crystal & symmetry & case & method & remark & result & measured \\
\hline
AlGaPSb & P2/m & - & DFT (PBEsol) & - & volume per atom 25 Å³/atom & - \\
K3RbMgP2 & R3m & - & r2SCAN meta-GGA & - & me* 0.26 m₀ & - \\
C49 zirconium disilicide & - & P = 10 GPa & r2SCAN meta-GGA & - & unit cell dimension a 3.620 Å; b lattice parameter 14.38 Å; c 3.606 Å; crystal density 5.216 g/cc; average nearest-neighbor distance ⟨dNN⟩ 2.527 Å; shortest Zr nearest-neighbour distance 2.660 Å & ZrSi2 (Cmcm): a = 3.697, b = 14.74, c = 3.666 Å (powder, Debye-Scherrer X-ray diffraction, on the paper's own axes); ZrSi2 (orthorhombic, Cmcm) at ambient pressure: density = 4860 kg/m³, or 4.86 g/cm³ \\
Fe3Mn5 & Cmmm & - & MEAM (force field) & - & modulus of rigidity (Hill average) 44.09 GPa; Hill Young's modulus EH 120.3 GPa; ν (Hill average) 0.365; polycrystalline P-wave velocity 5.243 km s⁻¹; isotropic aggregate VS 2.420 km s⁻¹; Debye temperature (elastic) 352.6 K & - \\
AlGa5As2Sb4 & C2 & - & HSE06 hybrid DFT & - & calculated minimum vertical band gap 0.993 eV & - \\
Ir3Ta & I4/mmm & - & DFT (PBEsol) & - & density of states within about 0.2 eV of the Fermi energy 0.547 states/eV per atom; modulus of rigidity (Hill average) 213.1 GPa; Hill Young's modulus EH 531.8 GPa; energy relative to the Pm-3m phase 73.96 meV per atom; ν (Hill average) 0.248; polycrystalline P-wave velocity 5.449 km s⁻¹ & - \\
Pd5Fe & P4/mmm & - & SevenNet-l3i5 (machine-learned potential) & - & single-crystal elastic constant C44 68.28 GPa; ν (Hill average) 0.374; polycrystalline P-wave velocity 4.583 km s⁻¹; isotropic aggregate VS 2.054 km s⁻¹; Debye temperature (elastic) 279.4 K & - \\
Cu5Co4 & I4/mmm & - & DFT (PBEsol) & - & formation energy per atom 0.1 eV atom⁻¹ & - \\
In2AgCuNi2 & Amm2 & - & BEEF-vdW & doubtful: it includes the strain energy of another functional's geometry & formation energy per atom 0.0 eV atom⁻¹ & - \\
In5Ni & I4/mcm & - & SCAN & - & density of states within about 0.4 eV of the Fermi energy 0.316 states/eV per atom & - \\
MnCu4Hg5 & P4/mmm & - & AM05 & - & density of states within about 0.2 eV of the Fermi energy 0.375 states/eV per atom; near-EF spin polarization -23.49 %; largest on-site spin moment 3.880 μ_B & - \\
MgSnH6 & P312 & - & PET-MAD-S 1.6 (machine-learned potential) & - & formation energy per atom 0.2 eV atom⁻¹ & - \\
AlIn5N3As3 & P3m1 & - & r2SCAN meta-GGA & - & volume per atom 21 Å³/atom & - \\
SnInSe & R-3m & - & SevenNet-l3i5+D3(BJ) (machine-learned potential) & without LO-TO splitting & highest Γ-point phonon frequency 211 cm⁻¹ & - \\
AlCuAgMn & F-43m & ε_biax = +2% in the (001) plane & mBEEF & - & density of states within about 0.2 eV of the Fermi energy 0.345 states/eV per atom; ⟨vF⟩ 8.005 10⁵ m/s; near-EF spin polarization -24.78 %; largest on-site spin moment 3.978 μ_B & - \\
Pt2TiSSe5 & P3m1 & - & r²SCAN+D3(BJ) & - & density of states within about 0.2 eV of the Fermi energy 0.135 states/eV per atom & - \\
1T-silicon ditelluride & - & uniaxial strain ε = +3% along [11-20] & r²SCAN+rVV10 & - & calculated band-gap energy 0.0 eV & - \\
InScTe2 & R-3m & - & r2SCAN meta-GGA & - & formation energy per atom -1.0 eV atom⁻¹ & - \\
Ga2SbBi & P-4m2 & - & DFT (PBEsol) & - & B0 46 GPa & - \\
Sr2HfH8 & C2/m & - & r2SCAN meta-GGA & - & crystal density 4.293 g/cc; average nearest-neighbor distance ⟨dNN⟩ 2.030 Å; unit cell dimension a 10.38 Å; b lattice parameter 7.290 Å; c 3.778 Å; β (conventional cell) 101.7 ° & - \\
zinc antimonate (ZnSb2O6) & C2/m & P = 15 GPa & HSE06 hybrid DFT & - & calculated minimum vertical band gap 3.074 eV; mh* (harmonic average over directions) 1.188 m₀ & ZnSb2O6 (P42/mnm) at ambient pressure: band gap = 3.31 eV (single crystal, 295 K, UV-vis absorption edge) \\
NiPtCoFe & Pmmm & uniaxial strain ε = +0.5% along [010] & DFT (PBEsol) & - & density of states within about 0.2 eV of the Fermi energy 0.756 states/eV per atom; ⟨vF⟩ 3.602 10⁵ m/s; near-EF spin polarization -39.14 %; largest on-site spin moment 2.849 μ_B; E(ε) − E(0) 0.152 meV per atom; σ (uniaxial, tension positive) 0.893 GPa & - \\
CdPb2S2Se & Imm2 & +1.5% shear deformation between [001] and [100] & TASK & - & calculated minimum vertical band gap 2.079 eV & - \\
V7Ir & I4/mmm & - & r²SCAN+SOC & - & density of states within about 0.2 eV of the Fermi energy 0.897 states/eV per atom & - \\